{"formula": "bcc indium metal", "case": "at 1 gigapascals", "experiment": "In (I4/mmm) at ambient pressure: volume = 26.14 Å³/atom (diffraction)", "xc": "DFT-PBEsol", "volume [Å³/atom]": 24.9}
{"formula": "3R-MoSSe", "case": "at 4 gigapascals", "experiment": "MoSSe (P3m1): optical gap = 1.68 eV (film, 1 layer, photoluminescence)", "xc": "DFT (LDA)", "calculated band gap [eV]": 0.38}
{"formula": "CoTi", "sg": "R-3m, no. 166", "xc": "rSCAN", "remark": "doubtful: it includes the strain energy of another functional's geometry", "energy relative to the P-6m2 structure [meV/atom]": -82.95}
{"formula": "Sn4Mn4Sm3", "sg": "Immm, no. 71", "xc": "DFT-PBE", "remark": "4f levels left out", "calculated gap between filled and empty bands at the mesh's k-points, which can be wider than the band gap (0 if under 0.1 eV) [eV]": 0.00}
{"formula": "HfTeO4", "sg": "Cmmm, no. 65", "xc": "SevenNet-l3i5 (machine-learned potential)", "shear modulus (Hill average) [GPa]": 68.67, "Young's modulus (Hill average) [GPa]": 179.9, "Poisson's ratio (Hill average)": 0.310, "longitudinal speed of sound in a polycrystal [km/s]": 5.778, "transverse speed of sound in a polycrystal [km/s]": 3.032, "elastic Debye temperature [K]": 421.8}
{"formula": "NiPd", "sg": "P-6m2, no. 187", "case": "biaxial ε∥ = -1.5%, (10-10) plane", "xc": "DFT (LDA)", "calculated band gap [eV]": 0.00}
{"formula": "Fe2YSi2", "sg": "I4/mmm, no. 139", "xc": "BLYP", "density of states within about 0.2 eV of the Fermi level [states/eV per atom]": 0.855}
{"formula": "In5GaP6", "sg": "P3m1", "case": "-0.75% uniaxial strain along [0001]", "xc": "DFT-PBEsol", "lattice constant a [Å]": 4.114, "lattice constant c [Å]": 19.98, "density [g/cm³]": 4.703, "mean distance to the nearest neighbour [Å]": 2.492, "shortest distance from Ga to its first shell of neighbours [Å]": 2.347, "longest distance from Ga to its first shell of neighbours [Å]": 2.468}
{"formula": "HgAgAsO3", "sg": "Cc, no. 9", "xc": "DFT-r2SCAN", "mean electron effective mass [m_e]": 2.43}
{"formula": "lead monoselenide (PbSe)", "case": "2D sheet", "xc": "DFT-HSE06", "electron affinity [eV]": 3.05}
{"formula": "Cs4SeS4", "sg": "P-43m, no. 215", "case": "biaxial ε∥ = +3%, (111) plane", "xc": "AM05", "calculated band gap [eV]": 1.50}
{"formula": "CoFeSi4", "sg": "R-3m, no. 166", "case": "ε_biax = +2.4% in the (0001) plane, all other strains zero", "xc": "DFT-PBE", "remark": "doubtful", "energy relative to the unstrained cell [meV/atom]": 17.57}
{"formula": "Sn3Ge4Si3", "sg": "Cm", "case": "+1.6% biaxial strain in the (100) plane", "xc": "PET-MAD-S 1.6 (machine-learned potential)", "volume [Å³/atom]": 26.1}
{"formula": "hafnium disilicide (HfSi2)", "sg": "Immm, no. 71", "xc": "DFT-PBEsol", "formation energy [eV/atom]": -0.44}
{"formula": "alpha-LiAlO2", "sg": "R-3m", "case": "+1% biaxial strain in the (0001) plane", "xc": "rigid-ion Morse (force field)", "remark": "without LO-TO splitting", "highest zone-center phonon frequency [cm-1]": 837}
{"formula": "Zn6Se5Te", "sg": "P3m1, no. 156", "xc": "revPBE", "mean electron effective mass [m_e]": 0.10}
{"formula": "AgNaCl2", "sg": "P-3m1, no. 164", "case": "biaxial ε∥ = -1.5%, (0001) plane", "xc": "DFT (LDA)", "volume [Å³/atom]": 20.0}
{"formula": "WSeTe", "sg": "P-3m1, no. 164", "xc": "rVV10", "shear modulus (Hill average) [GPa]": 30.78, "Young's modulus (Hill average) [GPa]": 75.35, "elastic constant C11 [GPa]": 146.4, "elastic constant C12 [GPa]": 29.76, "elastic constant C13 [GPa]": 13.97}
{"formula": "Ge3HfSn2S9", "sg": "Cmmm, no. 65", "xc": "DFT-PBE", "remark": "doubtful", "density of states within about 0.4 eV of the Fermi level [states/eV per atom]": 0.331}
{"formula": "Si2GeO6", "sg": "C222, no. 21", "case": "biaxial ε∥ = +2%, (100) plane", "xc": "DFT-PBEsol", "remark": "doubtful", "hole mass (harmonic mean over directions) [m_e]": 2.669}
{"formula": "YScO3", "sg": "P63/mmc", "case": "+1.5% biaxial strain in the (0001) plane", "xc": "PET-OMat-S+D3(BJ) (machine-learned potential)", "volume [Å³/atom]": 13.7}
{"formula": "GeSi3C3Sn", "sg": "C2", "case": "+4.5% biaxial strain in the (001) plane", "xc": "optB88-vdW", "remark": "doubtful", "hole mass (harmonic mean over directions) [m_e]": 0.522}
{"formula": "strontium difluoride (SrF2)", "sg": "Pmc21, no. 26", "experiment": "SrF2 (Fm-3m): formation enthalpy = -1215 kJ/mol (298 K)", "xc": "DFT-PBE", "formation energy [eV/atom]": -3.74}
{"formula": "Cu3Si4O12", "sg": "Im-3, no. 204", "xc": "r²SCAN+rVV10", "remark": "doubtful: it includes the strain energy of another functional's geometry", "formation energy [eV/atom]": -2.04}
{"formula": "scandium orthotantalate (ScTaO4)", "sg": "Pnc2, no. 30", "xc": "DFT-r2SCAN", "bulk modulus [GPa]": 187}
{"formula": "RuMnO3", "sg": "R3c, no. 161", "xc": "DFT-PBE", "formation energy [eV/atom]": -1.19}
{"formula": "SnCdFe4Mn2", "sg": "R-3m, no. 166", "xc": "DFT-PBE", "volume [Å³/atom]": 13.9}
{"formula": "CuAu-ordered Ga2PAs", "case": "biaxial ε∥ = +1.6%, (001) plane", "xc": "DFT-PBE", "lattice constant a [Å]": 4.040, "lattice constant c [Å]": 5.551, "density [g/cm³]": 4.497, "mean distance to the nearest neighbour [Å]": 2.436, "shortest distance from Ga to its first shell of neighbours [Å]": 2.422, "longest distance from Ga to its first shell of neighbours [Å]": 2.480}
{"formula": "hcp metallic silver", "case": "biaxial ε∥ = -3%, (0001) plane", "xc": "SCC-DFTB (tight binding)", "lowest optical phonon at the zone centre (negative if imaginary) [cm⁻¹]": 37.99}
{"formula": "α-manganous sulfide", "case": "biaxial ε∥ = -2.4%, (001) plane", "experiment": "unstrained MnS (Fm-3m): density = 4 g/cm³ (green form)", "xc": "DFT-PBE", "remark": "not the ground state", "density [g/cm³]": 4.518, "mean distance to the nearest neighbour [Å]": 2.490, "shortest distance from Mn to its first shell of neighbours [Å]": 2.490, "longest distance from Mn to its first shell of neighbours [Å]": 2.579, "strain normal to the (001) plane [%]": 1.083}
{"formula": "NiCoPI", "sg": "P3m1, no. 156", "xc": "DFT-PBE", "mean Fermi velocity [10⁵ m/s]": 2.821}
{"formula": "Au", "sg": "I4/mmm", "xc": "DFT-r2SCAN", "density of states within about 0.2 eV of the Fermi level [states/eV per atom]": 0.268, "mean Fermi velocity [10⁵ m/s]": 14.60, "elastic constant C11 [GPa]": 138.9, "elastic constant C12 [GPa]": 144.0, "elastic constant C13 [GPa]": 144.4, "elastic constant C33 [GPa]": 213.2}